Computed values

LDA gives ordered Sn1.5Ge0.5SiN4 (Pm) (under an applied pressure of 2 GPa) a volume of 12.9 Å³/atom.

r2SCAN predicts that stannite Cu2MnSnSe4 has a volume of 23.7 Å³/atom.

LDA gives In2PAs (P-4m2) (+4.5% uniaxial strain along [001], other dimensions held) a lowest optical phonon at the zone centre (negative if imaginary) of 60.73 cm⁻¹.

PBE+D3(BJ) predicts that SnSbF (P-6m2) has a density of states within about 0.2 eV of the Fermi level of 0.476 states/eV per atom and a mean Fermi velocity of 6.984 10⁵ m/s.

CHGNet 0.3.0 (machine-learned potential) gives Ag2Cu3AuSn2 (Pm) (-1% biaxial strain in the (001) plane) (remark: doubtful: it relaxed to a cell whose proportions differ from the given one's by over 8%) an energy relative to the unstrained cell of 0.689 meV/atom and a mean in-plane stress, positive in tension of -0.588 GPa.

MACE-MPA-0 (machine-learned potential) gives B2 LiHg a shear modulus (Hill average) of 17.99 GPa, a Young's modulus (Hill average) of 44.74 GPa, an elastic constant C11 of 42.01 GPa, an elastic constant C12 of 22.59 GPa, an elastic constant C44 of 27.16 GPa and a Poisson's ratio (Hill average) of 0.243.

PBEsol gives ordered Hf0.5Zr0.5GeO4 (I-4) a mean electron mass of 0.86 m_e.

PBE+D3(BJ) gives Mo3ReS4Se4 (P3m1) a net moment of 0.00 μB/atom.

MACE-MPA-0 (machine-learned potential) gives MnO2 (Pnnm) (+1% uniaxial strain along [001]) (remark: doubtful) an energy relative to the unstrained cell of 0.825 meV/atom and a uniaxial stress, positive in tension of 2.736 GPa.

PBE gives ZrSiO4 (F-43m) (on the lattice of GeSiO4) (remark: doubtful) a hole mass (harmonic mean over directions) of 2.886 m_e.

PBE predicts that NbZrSnO6 (P3m1) has a density of states within about 0.2 eV of the Fermi level of 0.302 states/eV per atom.

r2SCAN gives ordered Ba0.5Sr0.5TiSe3 (P4/mmm) (under an applied pressure of 4 GPa) (remark: doubtful) a density of states within about 0.2 eV of the Fermi level of 0.262 states/eV per atom.

PBE predicts that L12 Fe3Pt has a volume of 13.0 Å³/atom. Experimentally, it has a volume of 12.97 Å³/atom (diffraction).

PBE predicts that Ga3PAs2 (I-4m2) has a bulk modulus of 66 GPa.

PET-OMat-S (machine-learned potential) predicts that cubic Sr2ZnMoO6 has a volume of 12.9 Å³/atom. As measured, Sr2ZnMoO6 (I4/m) has a volume of 12.46 Å³/atom (diffraction).

SCAN gives V3Mn3Sn2 (Pm) (+2% axial strain in the [010] direction) (remark: doubtful) a density of states within about 0.2 eV of the Fermi level of 0.667 states/eV per atom, a spin polarisation near the Fermi level of 9.66 % and a largest spin moment on one atom of 3.019 μB.